* B27 iron monoboride: RPBE elastic modulus C33 472 GPa, elastic modulus C44 198 GPa, elastic modulus C66 184 GPa
* CrSi (space group P213): DFT (PBE) V/N 12.1 Å³/atom; vs experiment: volume 12.33 Å³/atom (diffraction)
* orthorhombic barium bromide, r2SCAN+rVV10 optimized structure: CAM-B3LYP calculated minimum direct band gap 8.30 eV
* cubic Ni₂MnIn (space group Fm-3m): DFT (PBE) site-resolved spin magnetic moment of Ni 0.35 Bohr magnetons, site-resolved spin magnetic moment of Mn 3.54 Bohr magnetons; vs experiment: ordered moment 0.2 μB (for Ni, 50 K, neutron powder diffraction), ordered moment 3.7 μB (for Mn, 15 K, XMCD)
* ZrSiS (space group P4/nmm): revTPSS formation energy per atom -1.35 eV/atom
* Sr-åkermanite (Sr2MgSi2O7) (space group P-421m): vdW-DF3-opt2 calculated VBM–CBM gap 4.52 eV; vs experiment: optical gap 7.0 eV (roughly, between 10 K and room temperature, from the excitation spectra of Eu²⁺)
* C40 niobium disilicide (space group P6₂22): optB88-vdW V/N 14.9 Å³/atom; vs experiment: volume 14.60 Å³/atom (diffraction)
* cubic potassium tantalate: DFT (PBEsol) maximum phonon frequency at Γ with the non-analytical term correction 789 cm⁻¹
* cubic Tl₃VS₄ (thallium vanadium sulfide) (space group I-43m): r2SCAN+D3 V/N 26.5 Å³/atom; vs experiment: volume 26.41 Å³/atom (diffraction)
* monoclinic Na₂In₂GeSe₆ (space group Cc), r2SCAN+rVV10 optimized structure: an optimally tuned hybrid with spin-orbit coupling calculated minimum direct band gap 3.02 eV; vs experiment: band gap 2.47 eV (powder, UV-vis-NIR diffuse reflectance)
* sphalerite zinc selenide: DFT (PBEsol) isotropic modulus of rigidity 28.8 GPa, polycrystalline Young's modulus E 75.4 GPa, Poisson coefficient ν in the isotropic approximation 0.307, elastic modulus C11 88.9 GPa, elastic modulus C12 53.1 GPa, elastic modulus C13 53.1 GPa; vs experiment: shear modulus 28.9 GPa (polycrystal, ultrasonic pulse-echo overlap), Young's modulus 68.9 GPa (CVD material), Poisson's ratio 0.28 (sphalerite, CVD material), C11 82.6 GPa (298 K), C12 48.8 GPa (298 K)
* cubic magnesium germanide: vdW-DF3-opt2 calculated VBM–CBM gap 0.20 eV; vs experiment: band gap 0.57 eV (optical indirect gap)